Computed values

Task: estimate the DFT-PBEsol result for Co4Ag3In3Sn2 (R3m) (remark: not the ground state).
Answer: volume 18.1 Å³/atom

Q: What does vdW-DF2 give for tetragonal RuCu2O5 (I4mm)?
A: The volume is 17.2 Å³/atom.

Task: estimate the DFT-r2SCAN result for orthorhombic ordered In0.5Ga0.5Te (I222) (at a pressure of 2 GPa).
Answer: volume 28.9 Å³/atom

Task: estimate the PET-OMat-S (machine-learned potential) result for tetragonal NbCo3Zn2 (P4/mmm).
Answer: volume 12.8 Å³/atom

Q: What does DFT-PBEsol give for Ga3AlPAs3 (Pmm2) (+3% uniaxial strain along [100])?
A: The volume is 22.4 Å³/atom.

Q: What does r²SCAN+D3(BJ)-ATM give for SrCuAsF (P4/nmm)?
A: The volume is 17.9 Å³/atom.

Task: estimate the rVV10 result for triclinic C7H5Br2NO2 (P-1) (under uniaxial strain of -3% in the [001] direction).
Answer: volume 11.9 Å³/atom
Experimentally, unstrained C7H5Br2NO2 (P-1) has a volume of 12.35 Å³/atom (293 K, diffraction).

Task: estimate the r²SCAN+D3(BJ) result for C11H24Cl6Ga2Te2 (P-1) (at 1 GPa).
Answer: volume 11.9 Å³/atom

Q: What does DFT-HSE06 give for cubic LiLuPdGe (F-43m)?
A: The volume is 16.6 Å³/atom.

Q: What does DFT-PBEsol give for rhombohedral aluminum monoxycarbide (Al2CO) (R-3m)?
A: The volume is 10.0 Å³/atom.

Q: What does PET-OMAD-S (machine-learned potential) give for Ru3Pd3Al5Ga (Cmm2)?
A: The volume is 13.5 Å³/atom.

Task: estimate the DFT-PBEsol result for monoclinic Ru6Cu2IrCo6 (Cm) (remark: not the ground state).
Answer: volume 12.1 Å³/atom

Task: estimate the vdW-DF3-opt1 result for hexagonal Hf2N2Se (P63/mmc).
Answer: volume 14.8 Å³/atom

Task: estimate the DFT-PBEsol result for tetragonal Ta4Zr (I4/m).
Answer: volume 18.5 Å³/atom

Q: What does DFT-PBEsol give for monoclinic PbTi4O9 (C2)?
A: The volume is 13.5 Å³/atom.

Task: estimate the r²SCAN+D3(BJ) result for triclinic C10H12As2O4 (P-1).
Answer: volume 10.7 Å³/atom